Simulation summary

AlAgGeO₄ (space group I-4), +1.2% biaxial strain in the (001) plane
functional: DFT (r2SCAN)
average volume per atom: 14.4 Å^3/atom

Fe₃CaO₄ (space group Pm-3m), spins up-up-down
functional: DFT (PBEsol)
net spin moment: 0.50 μ_B/atom

Na2BaSrB2O6 (space group Cm), +1% biaxial strain in the (100) plane
functional: DFT (r2SCAN)
average electron effective mass: 0.54 m_e

Sn₂GeS₆ (space group R-3), at 3 GPa
functional: r2SCAN+rVV10
hole conductivity effective mass (directional harmonic mean): 0.648 m_e

Al₅Rh₄Ta (space group P4/mmm)
functional: PET-OMAD-S (machine-learned potential)
heat of formation: -0.92 eV/atom

YCa₂Se₃ (space group P-3m1)
functional: MACE-MPA-0 (machine-learned potential)
Voigt–Reuss–Hill shear modulus: 36.30 GPa
modulus of elasticity (Hill average): 89.58 GPa
elastic modulus C11: 101.3 GPa
elastic modulus C12: 27.88 GPa
elastic modulus C13: 38.85 GPa
elastic modulus C33: 91.29 GPa

TaW4V4 (space group I4/mmm)
functional: DFT (PBEsol)
elastic modulus C33: 379.1 GPa
elastic modulus C44: 54.56 GPa
ν_VRH: 0.379
polycrystalline longitudinal sound velocity: 4.907 km s⁻¹
transverse sound velocity vt of the polycrystalline aggregate: 2.167 km s⁻¹
Debye temperature from elastic constants: 297.8 K

HgCd₂MgS₄ (space group I-42m), +1.6% uniaxial strain along [100], other dimensions held
functional: vdW-DF3-opt2
hole conductivity effective mass (directional harmonic mean): 0.354 m_e
E(ε) − E(0): 1.323 meV atom⁻¹
longitudinal stress in uniaxial tension (+) or compression (−): 1.081 GPa

Al₃InSbAs₃ (space group P3m1), -2% biaxial strain in the (0001) plane
functional: PET-MAD-S 1.6 (machine-learned potential)
E(ε) − E(0): 8.902 meV atom⁻¹
avg. in-plane stress (+ = tension): -2.838 GPa

CdAg₄Sc₅ (space group P4/mmm)
functional: MACE-MPA-0 (machine-learned potential)
average volume per atom: 20.8 Å^3/atom

KCl3 (space group R-3m)
functional: GW (G0W0 from PBE)
calculated bandgap: 5.73 eV

MoCuF₆ (space group R-3)
functional: DFT (PBEsol)
cell length a: 5.073 Å
unit cell dimension c: 14.05 Å
calculated density: 4.350 g/cm³
mean nearest-neighbor separation: 1.936 Å

BaSr2RuSb2O6 (space group P3m1), +3% biaxial strain in the (0001) plane, other dimensions held
functional: OFR2
near-Fermi-level density of states (DOS, window half-width ≈ 0.4 eV): 0.364 states/eV per atom

Co₃Ca₂As₄ (space group P4mm)
functional: DFT-LDA
net spin moment: 0.06 μ_B/atom

Pt4Ag2InGa (space group P4/mmm), -1% biaxial strain in the (001) plane
functional: PET-MAD-S 1.6 (machine-learned potential)
average volume per atom: 16.0 Å^3/atom

Ca₂SO (space group Pmma)
functional: DFT (r2SCAN)
average electron effective mass: 0.57 m_e

CuNa₂SbS₄ (space group Amm2)
functional: hybrid DFT (HSE06)
calculated bandgap: 0.00 eV

KrF₃ (space group P2₁/c)
functional: PET-MAD-S 1.6+D3(BJ) (machine-learned potential)
average volume per atom: 16.8 Å^3/atom

ordered Sn₀.₅Si₀.₅C₃ (space group Amm2), -1% uniaxial strain along [010]
functional: hybrid DFT (HSE06)
calculated bandgap: 0.00 eV

AlMg₂Si₂ (space group Immm)
functional: hybrid DFT (HSE06)
calculated bandgap: 0.00 eV

CuCoIrTi (space group F-43m), on the lattice of TiIrCoAl
functional: DFT (r2SCAN)
near-Fermi-level density of states (DOS, window half-width ≈ 0.2 eV): 0.924 states/eV per atom
average band velocity magnitude at EF: 2.223 10⁵ m/s
spin polarisation in the vicinity of the Fermi level: -75.60 %
Voigt–Reuss–Hill shear modulus: 45.34 GPa
modulus of elasticity (Hill average): 125.3 GPa
elastic modulus C11: 192.8 GPa

H-type lanthanum disilicate, -1.5% uniaxial strain along [010]
functional: DFT (r2SCAN)
cell length a: 6.834 Å
length of lattice vector b: 6.772 Å
unit cell dimension c: 12.55 Å
calculated density: 5.145 g/cm³
mean nearest-neighbor separation: 1.763 Å
minimum distance from Si to its nearest neighbors: 1.598 Å
measured: La2Si2O7 (P-1): a = 6.811, b = 6.866, c = 12.502 Å (single crystal, single-crystal diffraction, on the paper's own axes); unstrained La2Si2O7 (monoclinic, P21/c): density = 4.85 g/cm³

Zn₆Ir₃Ta₂Hf (space group Cmm2)
functional: DFT (PBEsol)
calculated bandgap: 0.00 eV

Ni6SiGe (space group P4/mmm), +2% uniaxial strain along [100]
functional: DFT (r2SCAN)
unit cell dimension c: 6.959 Å
calculated density: 8.705 g/cm³
mean nearest-neighbor separation: 2.443 Å
minimum distance from Si to its nearest neighbors: 2.424 Å
distance from silicon to the furthest atom in its first coordination sphere: 2.492 Å
average strain perpendicular to the loading direction: -0.623 %